MgZn2-type ZrRe2: calculated and measured properties

Band gap. Experiment gives 0 eV (C14, a metal, no gap). Calculations give 0.00 eV with PBEsol, 0.00 eV with revTPSS, 0.00 eV with vdW-DF-C09, 0.00 eV with PBE, 0.00 eV with LDA, 0.00 eV with AM05, 0.00 eV with rSCAN, 0.00 eV with r2SCAN and 0.00 eV with WC.

Lattice constant a. In the lab it is 5.262 Å (MgZn2 type (C14), X-ray diffraction), 5.25 Å (MgZn2 type (C14)), 5.27 Å (polycrystal, powder XRD) and 5.267 Å (MgZn2 type (C14)). Calculations give 5.275 Å with r2SCAN and 5.292 Å with PBE.

Electron-phonon coupling. In the lab it is 0.69 (hexagonal C14 Laves (MgZn2-type), by McMillan's formula, heat capacity and Tc with McMillan inversion) and 0.7 (hexagonal MgZn2-type C14 Laves phase, ceramic, by McMillan's formula, specific heat with McMillan formula). Calculations give 0.96 with r2SCAN, 0.88 with PBEsol with spin–orbit coupling and 0.89 with linear response in PBEsol.

Superconducting temperature. Experiment gives 6.8 K (Laves). Calculations give 8.1 K with PBEsol with spin–orbit coupling, by McMillan's formula, 9 K with r²SCAN, by McMillan's formula, 7.9 K with anisotropic Eliashberg theory in PBEsol, 9.4 K with r²SCAN, by Allen and Dynes formula, 8.9 K with r2SCAN, 7.9 K with PBEsol with spin–orbit coupling, 8.5 K with PBEsol with spin–orbit coupling, by Allen and Dynes formula and 7.7 K with isotropic Eliashberg theory in PBEsol.

Debye temperature. In the lab it is 301 K (hexagonal C14 Laves (MgZn2-type), calorimetric, low-temperature heat capacity). Calculations give 284 K with r2SCAN.

Lattice constant c. In the lab it is 8.615 Å (C14). Calculations give 8.671 Å with PBE and 8.648 Å with r2SCAN.